CsIn5S8 (C2/m) by r2SCAN+rVV10 -> density 4.78 g/cm³, energy above competing phases -5 meV/atom, cohesive energy 3.68 eV/atom
CFC-12 (Fdd2) by rev-vdW-DF2 -> density 2.03 g/cm³, energy above competing phases 26 meV/atom
Cd2MgSe4Zn (I-4) by r2SCAN+rVV10 -> bulk modulus 56 GPa
cubic indium(III) oxide by r2SCANh -> calculated least direct gap 2.49 eV, calculated band gap with spin-orbit coupling 2.49 eV, density 7.11 g/cm³, energy above competing phases -537 meV/atom; vs expt.: band gap 2.8 eV (cubic, direct), band gap 2.7 eV (bixbyite, indirect, from optical absorption, approximate), density 7.179 g/cm³ (D5_3)
As2InNi7 (I4/mmm) by Meep, on r2SCAN+rVV10 -> contrast of the mask's dense lines 96.4 %, mask's difference in best focus between two pitches 5.9 nm
MgIn2O4 (Imma) by strained cells' levels (r2SCAN, without spin-orbit coupling) -> electrons' deformation potential 4.0 eV
Hf3N4Sc (Pm-3m) by r2SCAN -> spin polarisation of the current, negative for the minority spin 0.00 %, lowest plasma frequency of any direction 8.03 eV, highest plasma frequency of any direction 8.03 eV, resistivity times mean free path 8.3 10⁻¹⁶ Ω m², resistivity times mean free path, along the best axis 8.3 10⁻¹⁶ Ω m², resistivity times mean free path, along the worst axis 8.3 10⁻¹⁶ Ω m²
PtSeS (P3m1) by r2SCAN -> density 7.85 g/cm³, energy above competing phases 13 meV/atom, cohesive energy 4.16 eV/atom
orthorhombic MgGeN2 (Pna21) by r2SCAN -> lattice thermal conductivity in its best direction at 300 K by the Boltzmann equation in r2SCAN 67.59 W/(m K)
HgSTeZn(11-20) surface (R3m) by r2SCAN+rVV10 -> surface energy 0.38 J/m²
ScNbNi2Sn2 (R3m) by r2SCAN -> formation energy -0.58 eV per atom
InPr2Pt2(100) surface (P4/mbm) by r2SCAN -> surface energy 1.11 J/m²
MgMn4O8 (P-1) by r2SCAN+U -> largest atomic moment 3.30 μB, magnetisation 0.00 T, lead of parallel spins over the best other order -22 meV per magnetic atom
AsSc2Se(010) surface (Imma) by r2SCAN -> surface energy 0.62 J/m²
Cd2Mn3O8 (C2/m) by r2SCAN+U -> free path beyond which half of the heat is carried at 300 K by the Boltzmann equation in r2SCAN+U 63.3 nm, share of the heat-carrying phonons' scattering that is by four-phonon collisions at 300 K by the Boltzmann equation in r2SCAN+U 5.0 %
NiO4V (Cmcm) by r2SCAN+U -> volume 11.2 Å³ per atom
GeSi2Ti5(312) surface (Cmcm) by r2SCAN -> surface energy 2.09 J/m²
Al4O9V2 (P-3c1) by r2SCAN+U -> bulk modulus 245 GPa
1:2 ordered perovskite barium magnesium tantalate by r2SCAN -> volume 13.7 Å³ per atom; vs expt.: volume 13.65 Å³/atom (diffraction)
Al2PSb (I-42d) by AMSET without the carriers' screening of phonons (r2SCAN's bands fitted to HSE06's, with spin-orbit coupling) -> share of polar phonons in the pure crystal's scattering of electrons at 600 K 88 %, ratio of the best axis's peak power factor with electrons at 600 K by AMSET to the worst axis's at that doping 1.5, peak power factor with electrons at 600 K by AMSET along the best axis 33.7 μW/(cm K²), conductivity with 10¹⁹ electrons per cm³ at 600 K by AMSET 129 S/cm, mobility with 10¹⁹ electrons per cm³ at 600 K by AMSET 81 cm²/(V s)
Ge2KN3 (Cmc21) by r2SCAN+rVV10 -> formation energy -0.34 eV per atom
AsBaPd (P-6m2) by r2SCAN -> formation energy -1.07 eV per atom
Y4BiTe7 (P-4m2) by Meep, on r2SCAN+rVV10 -> wire-grid extinction ratio at 365 nm 31.8 dB, wire-grid transmittance at 365 nm 64 %
Y6N5F (C2/m) by r2SCAN -> logarithmic mean energy of the phonons that couple in r2SCAN 35.0 meV, product of λ and the phonons' mean square energy in r2SCAN 530 meV²